{"formula": "PbFe2HfO6", "sg": "#38", "xc": "HISS", "remark": "not the ground state", "computed widest band gap in the vicinity of the Fermi level [eV]": 2.844, "computed occupied-unoccupied gap [eV]": 2.844, "maximum local spin moment [μB]": 4.020}
{"formula": "CrIn2Se4", "sg": "#74", "xc": "HSE06 hybrid DFT", "D(E) averaged from about 0.4 eV below to about 0.4 eV above EF [states/eV per atom]": 0.148, "spin polarization P close to the Fermi level [%]": 39.98, "maximum local spin moment [μB]": 3.640}
{"formula": "Ga2Al2P3As", "sg": "#35", "case": "neutral Al antisite on the As site, supercell of 32 atoms", "xc": "WC", "remark": "doubtful: the moment doesn't fit the electron count, so bands are partly filled on this k-mesh", "total spin magnetic moment of the cell [μB]": 1.875, "maximum local spin moment [μB]": 0.496}
{"formula": "CuV2F12", "case": "two-dimensional (2D) nanosheet", "xc": "r2SCAN meta-GGA", "ionisation energy [eV]": 8.3}
{"formula": "MgSn4ZnO6", "sg": "Cm", "case": "sheet, 1 layer", "xc": "SevenNet-l3i5+D3(BJ) (machine-learned potential)", "cleaving energy [J/m²]": 0.3}
{"formula": "W3Mo2Ni", "sg": "Amm2", "xc": "DFT (PBEsol)", "lowest q = 0 optical phonon frequency ν_opt (minus sign if imaginary) [cm⁻¹]": 74.23}
{"formula": "P2S7", "sg": "#2", "case": "Cl on the S site (site 3 of 7), 1/28 substitution", "xc": "HSE06+D3", "computed widest band gap in the vicinity of the Fermi level [eV]": 1.957, "computed occupied-unoccupied gap [eV]": 1.957, "total spin magnetic moment of the cell [μB]": 1, "maximum local spin moment [μB]": 0.413}
{"formula": "AgCl", "sg": "#160", "xc": "PET-OMAD-S (machine-learned potential)", "atomic volume [Å³ per atom]": 25, "measured": "AgCl (Fm-3m): volume 21.33 Å³/atom (diffraction)"}